Simulation summary

We ran r2SCAN+rVV10 on the neutral point defect Co_Al (next to 6 Al, 2 Co, 4 Ni and 2 Rh) in Al₆Ni₄CoRh (Pmm2) (24-atom cell) (remark: doubtful) and found that its net spin moment of the cell is 5.229 μB.
We ran r²SCAN on the neutral point defect V_Ti in a sheet of SnTiS₃Se (36-atom cell, from the pure elements) and found that its defect formation energy is 4.99 eV.
When Al₃Ag₄Co (Pmm2) is calculated with r²SCAN, the density of states within about 0.4 eV of the Fermi level is 0.416 states/eV per atom.
When InCuTeS (Cc) is calculated with PET-OMat-S (machine-learned potential), the volume is 26.0 Å³ per atom.
We ran GGA-PBEsol on the (100) facet of WSi₂C₃ (I4̄m2) (7.8 Å film) and found that its density of states within about 0.2 eV of the Fermi level is 0.328 states/eV per atom.
When the (100) surface of Ni7Zn3 (C2/m) (12.4 Å film) is calculated with GGA-PBEsol, the net moment is 0.20 μB per atom.
We ran HSEsol on W₂NbS₃Te₂Se (Cm) (remark: doubtful: it includes the strain energy of another functional's geometry) and found that its energy of mixing from NbW2S3Te3 and NbW2S3Se3 in the Cm structure is 6.110 meV/atom.
We ran SevenNet-l3i5 (machine-learned potential) on ScMnGe (P-62m) and found that its volume is 16.4 Å³ per atom.
When the point defect Mn_P in Mg₂PN₃ (Cmc2₁) (1 in 6) is calculated with HSE, the calculated widest gap near the Fermi level is 2.646 eV, the calculated gap between filled and empty levels is 2.646 eV, the net spin moment of the cell is 2 μB and the largest spin moment on one atom is 1.940 μB. When undoped Mg2PN3 (Cmc21) is measured, the band gap is 5.0 eV (powder, diffuse reflectance).
When Ti₃Si₂ (P4/mbm) is calculated with r²SCAN, the volume is 15.2 Å³ per atom.
We ran rVV10 on the neutral point defect Te_Ge (site 2 of 3) in SnGe₃Te₄ (Pm) (32-atom cell, from the pure elements) and found that its defect formation energy is 1.09 eV.
We ran MACE-MPA-0 (machine-learned potential) on Pd₂Mo (Cmcm) and found that its energy of formation is -0.08 eV per atom.
We ran PET-OMat-S (machine-learned potential) on Al substituting for Si (site 1 of 3) in ZrTi2Pt3Si3 (P3m1) (1 in 12) and found that its substitution energy is 0.08 eV.
When the point defect In_Cu in Cu₃SrO₄ (Pm3̄n) (1 in 12) is calculated with r2SCAN+SOC, the density of states within about 0.4 eV of the Fermi level is 0.371 states/eV per atom.
We ran HSE on a neutral Cl vacancy in Ba2NiTe4O10Cl2 (P-1) (38-atom cell) and found that its calculated widest gap near the Fermi level is 1.951 eV, its calculated gap between filled and empty levels is 1.951 eV, its net spin moment of the cell is 3 μB and its largest spin moment on one atom is 1.721 μB.
We ran HSE on the (100) facet of Al₃GaLa (I4mm) (8.5 Å film) (remark: doubtful: it includes the strain energy of another functional's geometry) and found that its surface energy is 0.94 J/m².
When a (0001) film of Mg2Sc3Pd4 (about 9 Å thick (on the ordered crystal's own axes), with Y for the outermost Sc) is calculated with GGA-PBEsol, the work function is 2.61 eV.
We ran r2SCAN+rVV10 on the (110) surface of VMnAl2 (F-43m) (12.4 Å film) (remark: doubtful) and found that its largest spin moment on one atom is 3.355 μB.
When Al₄RhTi₇C₄ (Aem2) (far pair) is calculated with HSE (remark: doubtful: it includes the strain energy of another functional's geometry), the interaction energy of the pair (negative for attraction) is 0.143 eV.
We ran rev-vdW-DF2 on the point defect Cd_In in HfInAgS₄ (Imma) (1 in 4) and found that its calculated widest gap near the Fermi level is 0.754 eV and its calculated gap between filled and empty levels is 0.000 eV.
We ran HSE on AlPtZr (P6̄2c) and found that its density of states within about 0.4 eV of the Fermi level is 0.296 states/eV per atom.
When Cd substituting for Au (next to 7 Al) in CoAu3Al6 (P3m1) (1 in 12) is calculated with r²SCAN, the lattice constant a is 4.252 Å, the lattice constant c is 10.48 Å, the mean distance from the doped site to its 7 nearest neighbours is 2.724 Å and the change in volume per atom is 0.879 %.
When the neutral point defect Co_Mn in Ni₆CoMn (C2/m) (32-atom cell, from the pure elements) is calculated with r²SCAN, the defect formation energy is 0.62 eV.
We ran SOGGA on the point defect Al_Ga in GaTa₄P (P4/mcc) (1 in 4) (remark: doubtful: it includes the strain energy of another functional's geometry) and found that its substitution energy is 0.40 eV.